Calculated properties

With r²SCAN, we obtain for Nb₂TaSi₅Ge (P1) a density of 7.243 g/cm³, an average nearest-neighbor distance of 2.571 Å, a unit-cell parameter a of 4.817 Å, a unit cell dimension b of 4.823 Å, a length of lattice vector c of 6.605 Å and a mean separation ⟨d⟩ between germanium and its 10 closest neighbors of 2.721 Å. With AM05, we obtain for tantalum monoxide (Pm3̄m) a density of states within about 0.2 eV of the Fermi energy of 0.305 states/eV per atom. With GGA-PBEsol, we obtain for a neutral Zn vacancy defect (Vac_Zn) (8-fold site) in SnZn₃Pt₄Ca₂ (P4̄m2) (30-atom cell, from the pure elements) a formation enthalpy of 1.22 eV. With r²SCAN, we obtain for a (001)-oriented surface of alpha-AlLiSi₂O₆ (9.8 Å film) an electron affinity (EA) of 2.61 eV. With HSE06, we obtain for a Mn-on-Co substitution (Mn_Co) in NiCoTaSi₃ (R3m) (1 in 4) a density of states within about 0.4 eV of the Fermi energy of 0.177 states/eV per atom. With MACE-MPA-0 (machine-learned potential), we obtain for PdCu4Zn5 (P4/mmm) an E_form of -0.18 eV atom⁻¹. With HSE06, we obtain for a neutral B vacancy defect (Vac_B) (site 3 of 3) in Ir₃Mo₂B₅ (Imm2) (50-atom cell) a density of states within about 0.4 eV of the Fermi energy of 0.257 states/eV per atom. With r2SCAN+rVV10, we obtain for the (010) surface of SrMn2F6 (C2/m) (6.1 Å film) (remark: not the ground state) an ionisation energy of 4.66 eV. With OFR2, we obtain for a neutral Ge vacancy defect (Vac_Ge) (next to 4 Sn) in ordered Sn₀.₂Ge₀.₆Si₀.₂ (P1) (30-atom cell, from the pure elements) (remark: doubtful: it includes the strain energy of another functional's geometry) a formation enthalpy of 1.14 eV. Calculations on a (112̄0)-oriented surface of SrHSBr (P6₃mc) (4.7 Å film) with HSE06 yield an electron affinity (EA) of 2.29 eV. Calculations on the (11-20) surface of Y3AsS2 (P-3m1) (3.9 Å film) with r2SCAN+SOC (remark: doubtful) yield a density of states within about 0.2 eV of the Fermi energy of 0.682 states/eV per atom. With GGA-PBEsol, we obtain for a neutral Sc vacancy defect (Vac_Sc) (next to 1 C and 2 N) in Sc₄CN (P2/m) (24-atom cell) a density of states within about 0.4 eV of the Fermi energy of 0.813 states/eV per atom. Calculations on a Br-on-P substitution (Br_P) (site 2 of 2) in orthorhombic cadmium diphosphide (1 in 16) with TM yield a computed largest E_g near the Fermi energy of 1.258 eV and a computed HOMO-LUMO gap of 1.258 eV. Experimentally, undoped CdP2 (P43212) has a band gap of 2.06 eV (single crystal, 300 K). Calculations on a Pb-on-Ga substitution (Pb_Ga) in GaKPo₂ (I4/mcm) (1 in 8) with r²SCAN yield a unit-cell parameter a of 8.857 Å, a length of lattice vector c of 7.265 Å, a mean dopant-site bond length (CN = 4) of 3.075 Å and an atomic volume change ΔΩ/Ω_0 of 1.420 %. Calculations on ordered Mg₀.₅Hg₀.₅Se (I4̄2d) with SevenNet-0 (machine-learned potential) yield a mean atomic volume of 29.0 A^3/atom. With r²SCAN, we obtain for a (112̄0) surface slab of NiCoIn₂Sb₂ (about 9 Å thick ({110} on the underlying cubic axes), with Cu for the outermost Co) a density of states within about 0.2 eV of the Fermi energy of 0.345 states/eV per atom. Calculations on ordered ZrS₁.₇₅Se₀.₂₅ (Cm) with r²SCAN (remark: doubtful) yield a m_e* of 0.64 m_e. With GGA-PBEsol, we obtain for a Cs-on-Ba substitution (Cs_Ba) in RuBa₃NaO₆ (R3̄c) (1 in 12) (remark: not the ground state) a net spin magnetization integrated over the cell of 11 μB and a largest local spin magnetic moment μ_spin of 1.481 μB. With PET-MAD-S 1.6+D3(BJ) (machine-learned potential), we obtain for the (100) surface of In2Ga2BAs5 (I-4m2) (5.9 Å film) a surface energy of 0.79 J/m². Calculations on a (110) surface slab of Co₂Fe₃Mn₂ (about 11 Å thick (on the ordered crystal's own axes)) with GGA-PBEsol yield a total magnetic moment per atom of 1.83 Bohr magnetons per atom. Calculations on PdY₂Se (R3̄m) with WC yield a density of states within about 0.2 eV of the Fermi energy of 0.696 states/eV per atom and a ⟨v_F⟩ of 3.465 10⁵ m/s. Calculations on a Br-on-Se substitution (Br_Se) (site 2 of 2) in ordered ZnS₀.₆₂₅Se₀.₃₇₅ (Pmm2) (1 in 6) with GGA-PBEsol yield a ΔE_sub of 1.54 eV. Calculations on Ni₇Mn₂Y₃ (C2/m) with r²SCAN yield a density of states within about 0.4 eV of the Fermi energy of 0.670 states/eV per atom, an electron spin polarization in an energy window around E_F of -28.27 % and a largest local spin magnetic moment μ_spin of 3.591 μB. With OFR2, we obtain for a Te-on-As substitution (Te_As) in Co₃AsO₈ (R3̄m) (1 in 4) (remark: doubtful: it includes the strain energy of another functional's geometry) a ΔE_sub of 0.55 eV.